Computed values

When Ga₈Cu₃Lu₃ [Immm] is calculated with r²SCAN, the Lu 5d orbital occupancy per atom is 2.3, the occupied Lu 5d band centre relative to E_F is -3.14 eV, the Lu 4f orbital occupancy per atom is 14, the occupied Lu 4f band centre relative to E_F is -5.43 eV, the Cu 3d orbital occupancy per atom is 9.7 and the occupied Cu 3d band centre relative to E_F is -3.76 eV. When NaLi2I2Br [Cmc21] is calculated with r2SCAN+rVV10, the Bader volume averaged over Na sites is 10.9 Å³, the Bader volume averaged over Li sites is 4.0 Å³, the Bader volume averaged over I sites is 60.7 Å³ and the Bader volume averaged over Br sites is 50.1 Å³. We ran r²SCAN on TiCuNaSe₃ [P2₁/m] and found that its mean Bader effective charge Q_B of Na is 0.87 e, its mean Bader effective charge Q_B of Cu is 0.32 e, its mean Bader effective charge Q_B of Ti is 1.73 e and its mean Bader effective charge Q_B of Se is -0.97 e. When Ac2Ag2In [Cmmm] is calculated with r²SCAN, the volume-normalised absorption cross-section of a small spherical particle in water over 400–700 nm is 21 μm²/μm³ and the volume-normalised absorption cross-section of a small spherical particle in water over 700–1350 nm is 6.6 μm²/μm³. When VNaCs₂Cl₆ [Fm3̄m] is calculated with HSE06, the calculated minimum vertical gap between the valence and conduction bands is 3.09 eV. Experimentally, it has a band gap of 2.64 eV (optical absorption). We ran r²SCAN on InAg₂Sc₃ [P4/mmm] and found that its mean Bader effective charge Q_B of Sc is 1.49 e, its mean Bader effective charge Q_B of Ag is -1.56 e and its mean Bader effective charge Q_B of In is -1.35 e. We ran r2SCAN+rVV10 on Hg₅TlCl₁₁ [C2/m] and found that its rate of change of the band gap with pressure is -111 meV/GPa, its calculated band gap volume deformation potential is 2.05 eV, its calculated direct-gap volume deformation potential a_V is 1.25 eV and its bulk modulus under hydrostatic loading is 18.4 GPa. When ZnPtNi₂ [I4̄m2] is calculated with r²SCAN, the magnetization is 0.35 T and the DOS spin polarization at E_F is -62 %. When C₁₆H₂₄CoN₆O₁₂ [P1̄] is calculated with r2SCAN+rVV10, the conduction-band density-of-states effective mass is 15 m_e, the N_c at 300 K is 1.4e+21 cm⁻³, the gap to the next-higher conduction band in the same spin channel is 0.00 eV, the energy distance to the bottom of the conduction band of opposite spin is 0.00 eV, the hole density-of-states effective mass is 13 m_e and the valence-band effective DOS at 300 K is 1.1e+21 cm⁻³. We ran HSE06 on CrCoGe [Pnma] and found that its calculated E_gap is 0.0 eV. We ran r2SCAN+U on Zn2NiF6 [C2/m] and found that its spacing between the uppermost valence band and the next one of like spin is 0.01 eV. We ran r²SCAN on InY₂SrO [P4/mmm] and found that its mean Bader effective charge Q_B of Sr is 1.20 e, its mean Bader effective charge Q_B of Y is 1.36 e, its mean Bader effective charge Q_B of In is -2.34 e and its mean Bader effective charge Q_B of O is -1.58 e. We ran r²SCAN on TlHgAs3S6 [P21/c] and found that its Tl 6s orbital occupancy per atom is 2.0, its occupied Tl 6s band center relative to the valence band maximum is -4.09 eV, its Tl 6p orbital occupancy per atom is 0.9, its Hg 5d orbital occupancy per atom is 9.9, its occupied Hg 5d band center relative to the valence band maximum is -6.36 eV and its As 4s orbital occupancy per atom is 1.8. When Cs2NiMoSe4 [Fddd] is calculated with r2SCAN + SOC, the energy separation of the spin-split valence bands is 0.00 meV, the valence-band linear Rashba/Dresselhaus spin-splitting coefficient is 0.00 eV Å, the energy separation of the spin-split conduction bands is 0.00 meV and the conduction-band spin-splitting coefficient α is 0.00 eV Å. When B32 ZnLi is calculated with r²SCAN, the Zn 3d partial density of states at the Fermi level per eV per Zn atom is 0.005. When Hf3Ni2Si3 [Cmcm] is calculated with r²SCAN, the Bader volume averaged over Hf sites is 14.2 Å³, the Bader volume averaged over Ni sites is 13.8 Å³ and the Bader volume averaged over Si sites is 16.8 Å³. When MgAl2GeN4 [I-42m] is calculated with r2SCAN shifted to the HSE06 gap, the ordinary-ray index of refraction at a wavelength of 589 nm is 2.09 and the c-axis refractive index at 589 nm is 2.13. We ran r²SCAN on Pt2SnSb [P-6m2] and found that its ε_2^inter(0.5 eV) is 58, its ε_2^inter(0.75 eV) is 46, its ε_2^inter(1 eV) is 25, its ε_2^inter(1.25 eV) is 24, its ε_2^inter(1.5 eV) is 26 and its ε_2^inter(2 eV) is 19. We ran r²SCAN on Co₂TaHf [Cmcm] and found that its magnetization is 0.56 T and its DOS spin polarization at E_F is 72 %. We ran r2SCAN+rVV10 on C9H6O3OsTe [P21/c] and found that its hull distance is 263 meV atom⁻¹, its crystal binding energy relative to isolated atoms is 5.38 eV atom⁻¹, its density is 3.10 g/cc and its E_form (SOC) is -0.225 eV atom⁻¹. When InNiRbCl₆ [P312] is calculated with r2SCAN+U+rVV10, the electron effective mass in the ab plane is 29 m_e and the electron effective mass m_e* along the c direction is 26 m_e. When BiSiF7 [P21] is calculated with r²SCAN, the energy separation between the two highest valence bands is 0.35 eV. We ran r2SCAN+rVV10 on ScSrTlCl₆ [P3̄1c] and found that its calculated minimum vertical gap between the valence and conduction bands is 3.68 eV and its calculated electronic band gap E_g with SOC included is 3.50 eV. We ran r²SCAN on Gd₂Ge₂O₇ [P1] and found that its effective mass of holes at 18° to the bc-plane normal is 11 m_e and its effective hole mass along a direction 17 degrees from the crystallographic b axis is 42 m_e.